Calculations on rhombohedral PbSnPBi (space group R3m, rhombohedral) with revPBE+D3(BJ) yield a lowest Γ-point phonon frequency excluding acoustic modes (imaginary reported as negative) of 24.50 cm-1.

With rev-vdW-DF2, we obtain for Ge2SbGaTe5 (space group P3m1) (+1.2% biaxial strain in the (0001) plane) a strain energy of 1.547 meV per atom and a mean in-plane stress (negative in compression) of 0.759 GPa.

Calculations on NaCl-type HgS (at 6 GPa) with GGA-PBE yield an average volume per atom of 20.1 Å3/atom. Experiment gives HgS (F-43m) at ambient pressure a volume of 25.05 Å³/atom (diffraction).

Calculations on orthorhombic ordered W0.5Mo0.5Se2 (space group Pmma, orthorhombic) (+3% equibiaxial strain in (100)) with MACE-MPA-0+D3(BJ) (machine-learned potential) yield a strain energy of 25.36 meV per atom and a mean in-plane stress (negative in compression) of 6.284 GPa.

With GGA-PBE, we obtain for tetragonal Pb2InNbO6 (space group P4/mmm, tetragonal) (remark: doubtful) an average electron effective mass of 0.46 m_0.

Calculations on SrScC4 (space group C2/m) with PET-OMat-S (machine-learned potential) yield a lowest Γ-point phonon frequency excluding acoustic modes (imaginary reported as negative) of 111.7 cm-1.

Calculations on rhombohedral Rb4Au7Sn2 (space group R-3m, rhombohedral) (uniaxial [0001] strain of +1.5%, laterally clamped) with r2SCAN+D3(BJ) yield a density of states N(E) averaged over approximately EF ± 0.4 eV of 0.246 states/eV per atom.

Calculations on cubic KSb2 (space group Fd-3m, cubic) (at the lattice parameters of KBi2) with LAK (remark: doubtful) yield a density of states N(E) averaged over approximately EF ± 0.2 eV of 0.849 states/eV per atom.

Calculations on trigonal ordered Hg0.25Zn0.75S (space group P3m1, trigonal) with r2SCAN meta-GGA yield a theoretical smallest valence-to-conduction band gap at the same k-point of 1.102 eV.

Calculations on monoclinic FeCoNi2B4 (space group Pm, monoclinic) (-1.2% strain applied along the [100] axis) with SevenNet-l3i5 (machine-learned potential) yield an average volume per atom of 8.0 Å3/atom.

Calculations on ScZr2TaO8 (space group I-4) with MACE-MPA-0 (machine-learned potential) yield an average volume per atom of 11.5 Å3/atom.

Calculations on rhombohedral ordered MnPS1.5Se1.5 (space group R3, rhombohedral) (+3% equibiaxial strain in (0001)) with rev-vdW-DF2 yield a total magnetic moment per atom of 0.00 Bohr magnetons per atom.

With PBE+U, we obtain for orthorhombic Eu3TlAs3 (space group Pnma, orthorhombic) a theoretical k-mesh bandgap (can be wider than the actual bandgap, values under 0.1 eV given as 0) of 0.00 eV.

With RPBE, we obtain for hexagonal HfMoN2 (space group P-6m2, hexagonal) a density of states N(E) averaged over approximately EF ± 0.2 eV of 0.644 states/eV per atom.

Calculations on rhombohedral MgNi4S8 (space group R-3m, rhombohedral) with GGA-PBE (remark: doubtful) yield a density of states N(E) averaged over approximately EF ± 0.4 eV of 0.496 states/eV per atom.

Calculations on orthorhombic RuW2NbO8 (space group Cmmm, orthorhombic) (at 9 GPa) with GGA-PBE yield an average volume per atom of 11.0 Å3/atom.

With r2SCAN meta-GGA, we obtain for tetragonal AlTaO4 (space group P-4m2, tetragonal) (remark: doubtful) an average electron effective mass of 0.84 m_0.

With HSE06@PBE, we obtain for monoclinic LuIn3O6 (space group Cm, monoclinic) a theoretical smallest valence-to-conduction band gap at the same k-point of 3.134 eV.

Calculations on TaTi3Si4 (space group Pmmm) (at 4.5 GPa) with GGA-PBE yield an average volume per atom of 14.5 Å3/atom.

With PET-OMAD-S (machine-learned potential), we obtain for rhombohedral B13Ge2 (space group R-3m, rhombohedral) (remark: without LO-TO splitting) a highest optical phonon frequency at Γ of 956 cm-1.

With SevenNet-l3i5+D3(BJ) (machine-learned potential), we obtain for Mo4SSe6Te (space group Pm) a lowest Γ-point phonon frequency excluding acoustic modes (imaginary reported as negative) of 15.16 cm-1.

With GGA-PBEsol, we obtain for monoclinic Ta4VCr2N7 (space group C2/m, monoclinic) (remark: doubtful) an average distance from the Ta site to its 6 nearest neighbors of 2.150 Å.

With GFN1-xTB (tight binding), we obtain for orthorhombic Mo3ReS8 (space group Pmm2, orthorhombic) (+2% equibiaxial strain in (010)) (remark: doubtful: it relaxed to a cell whose proportions differ from the given one's by over 8%) a density of states N(E) averaged over approximately EF ± 0.4 eV of 0.232 states/eV per atom, a strain energy of 7.669 meV per atom and a mean in-plane stress (negative in compression) of 3.408 GPa.

Calculations on tetragonal ZrCuSi2 (space group P4/nmm, tetragonal) with PET-MAD-S 1.6 (machine-learned potential) yield an average volume per atom of 15.5 Å3/atom.

Calculations on HgIn (space group R-3m) (-2.25% biaxial strain in the (0001) plane) with GGA-PBE yield a strain perpendicular to the (0001) plane of 3.213 %.

With GGA-PBEsol, we obtain for monoclinic CoNiAl2 (space group Pm, monoclinic) (+1.6% (001) biaxial strain, out-of-plane dimension fixed) a density of states N(E) averaged over approximately EF ± 0.2 eV of 0.659 states/eV per atom, a spin polarization ratio near the Fermi energy of -15.75 %, a largest single-site spin moment (m_max) of 0.527 μ_B, a strain energy of 6.749 meV per atom and a mean in-plane stress (negative in compression) of 5.556 GPa.

With GGA-PBEsol, we obtain for CuAu-type CuInSe2 (at 2 GPa) a compression modulus of 73 GPa. In the lab, CuInSe2 (I-42d) at ambient pressure shows a bulk modulus of 72 GPa (X-ray diffraction in a diamond anvil cell).

Calculations on α-PbO2-type GeO2 with PBE+D3(BJ) yield a theoretical band gap of 1.53 eV. As measured, GeO2 (rutile, P42/mnm) has a band gap of 4.6 eV (single crystal, spectroscopic ellipsometry).

With DFT-LDA, we obtain for monoclinic ordered Cd0.5Hg0.5Br2 (space group C2/m, monoclinic) an average volume per atom of 27.0 Å3/atom.

Calculations on tetragonal Ba2ZrNbO6 (space group P4/mmm, tetragonal) (-4.5% strain applied along the [001] axis) with GGA-PBE yield a cell parameter a of 4.218 Å, a unit-cell edge length c of 7.983 Å, a crystal density of 6.485 g cm⁻³, an average nearest-neighbor distance ⟨dNN⟩ of 2.210 Å, a shortest O–X distance (X in the first shell) of 1.950 Å and a longest O bond length in the first coordination shell of 2.109 Å.

With SevenNet-l3i5 (machine-learned potential), we obtain for hexagonal K2SeO (space group P6_3mc, hexagonal) (remark: doubtful: it relaxed to a cell whose proportions differ from the given one's by over 8%) an average volume per atom of 26.1 Å3/atom.

Calculations on tetragonal Fe2Co3Ni3 (space group P-4m2, tetragonal) with GGA-PBEsol yield a total magnetic moment per atom of 1.52 Bohr magnetons per atom.